* BaRh₂F₁₂ (space group P1̄, no. 2): DFT-r2SCAN largest spin moment on one atom 1.059 μB
* ZrGeO₄ (space group I4₁/a, no. 88), Bi replacing Zr (BiZr), 25% Bi: DFT-r2SCAN largest spin moment on one atom 0.167 μB
* Cs₂KCr₃Te₆ (space group C2/m, no. 12): DFT (LDA) largest spin moment on one atom 3.096 μB
* Rb₃NiO₂ (space group P4₂/mnm, no. 136): r2SCAN+rVV10 largest spin moment on one atom 0.845 μB
* KGdPdO3 (space group C2/m), (100) surface, 18.8 Å film: DFT-PBEsol largest spin moment on one atom 6.840 μB
* wolframite-type ScTaO₄, Br replacing O (BrO) (next to 2 Sc and 1 Ta), 1 in 16: r2SCAN+D3(BJ) (remark: doubtful: differences from other cells or methods may come from unequal k-meshes, smearings or other settings) largest spin moment on one atom 0.291 μB
* Ni₂PtF₈ (space group C2/m, no. 12), (110) surface, 10.8 Å film: r2SCAN+rVV10 (remark: not the ground state) largest spin moment on one atom 1.752 μB
* RaB2PbO6 (space group R-3), neutral H interstitial, 40-atom cell: DFT-PBEsol (remark: doubtful: two programs disagree under PBEsol) largest spin moment on one atom 0.626 μB
* NaNiO₂ (space group Pmmn, no. 59), (100) surface, 5.6 Å film: r2SCAN+rVV10 largest spin moment on one atom 1.522 μB
* ScHfRhCo (space group F4̄3m, no. 216), (110) surface, 6.7 Å film: optB86b-vdW largest spin moment on one atom 0.000 μB
* KNaLaNbO5 (space group P4/nmm), Mo substituting for Nb, 1 in 4: DFT-r2SCAN (remark: doubtful: differences from other cells or methods may come from unequal k-meshes, smearings or other settings) largest spin moment on one atom 0.516 μB
* NiMoO₄ (space group Cmcm, no. 63): r2SCAN+rVV10 largest spin moment on one atom 1.691 μB; vs experiment: NiMoO4 (C2/m): ordered moment = 1.45 μB (for Ni, 1.5 K, neutron powder diffraction)
* keatite (SiO2) (space group P43212), F substituting for O (site 1 of 3), 1 in 24: r2SCAN0 (remark: doubtful: differences from other cells or methods may come from unequal k-meshes, smearings or other settings) largest spin moment on one atom 0.140 μB
* AgCo₂NiF₈ (space group Cmmm, no. 65), (100) surface, 9.9 Å film: DFT-PBEsol (remark: not the ground state) largest spin moment on one atom 2.795 μB
* Ca₂MnWN₄ (space group Pmn2₁, no. 31): r2SCAN+rVV10 largest spin moment on one atom 4.056 μB
* Y₃TiO₆ (space group R3, no. 146): DFT-HSE06 largest spin moment on one atom 0.765 μB, energy of mixing from Ti2O3 and Y2O3 in the R-3c structure 18.89 meV/atom